Co1 Hf1 In1 Ti1 (space group P4mm) (+2% strain along [110], no Poisson relaxation) was studied in DFT (PBEsol), where its density of states within about 0.2 eV of the Fermi energy equals 1.256 states/eV per atom, its average v_F equals 1.941 10⁵ m/s, its spin polarization near E_F equals -9.19 %, its highest spin moment of any atom equals 0.302 μB, its energy relative to the unstrained structure equals 3.197 meV/atom and its σ_uniaxial (tensile > 0) equals 3.367 GPa. Within optB88-vdW, Al4 As1 N2 Sb1 (space group Pmm2) ((100) in-plane biaxial strain of -1%) is found to have a density of states within about 0.2 eV of the Fermi energy of 0.231 states/eV per atom. As2 Si1 Zr6 (space group P-62m) (in the Zr6SiSb2 lattice) was studied in HSE06 hybrid DFT, where its density of states within about 0.2 eV of the Fermi energy equals 0.273 states/eV per atom. Within TM, antiperovskite Co4N is found to have a density of states within about 0.2 eV of the Fermi energy of 1.142 states/eV per atom, a spin polarization near E_F of -79.16 % and a highest spin moment of any atom of 2.000 μB. As measured, Co4N (Pm-3m) has an ordered moment of 1.43 μB (film, for Co, 300 K, XMCD). Within WC, Al1 V5 (space group C2/m) is found to have a density of states within about 0.2 eV of the Fermi energy of 1.290 states/eV per atom. Al1 Se4 Ta1 (space group P2/m) was studied in DFT-LDA, where its density of states within about 0.2 eV of the Fermi energy equals 0.210 states/eV per atom. Within DFT-LDA, Co1 Fe1 Ta1 Ti1 (space group F-43m) is found to have a density of states within about 0.2 eV of the Fermi energy of 1.158 states/eV per atom, an average v_F of 2.802 10⁵ m/s, a spin polarization near E_F of 7.21 %, a shear modulus (VRH average) of 49.52 GPa, an E_VRH of 138.5 GPa and an elastic stiffness constant C11 of 273.0 GPa. Within PBEsol+SOC, Au1 Ba2 Ni1 Sb2 (space group P-6m2) is found to have a density of states within about 0.2 eV of the Fermi energy of 0.672 states/eV per atom.